Computed values

Within r²SCAN, SrSiO3 [Pm-3m, No. 221] is found to have a gap slope with pressure of 67.6 meV/GPa, a calculated gap slope with log volume of -15.5 eV, a calculated least direct gap slope with log volume of -15.3 eV and a hydrostatic bulk modulus of 229 GPa. As measured, it has a bulk modulus of 211 GPa (diamond-anvil cell P-V data).
Within r2SCAN+rVV10, MgCdGeCl6 [P42nm, No. 102] is found to have a volume of 24 Å³ per atom.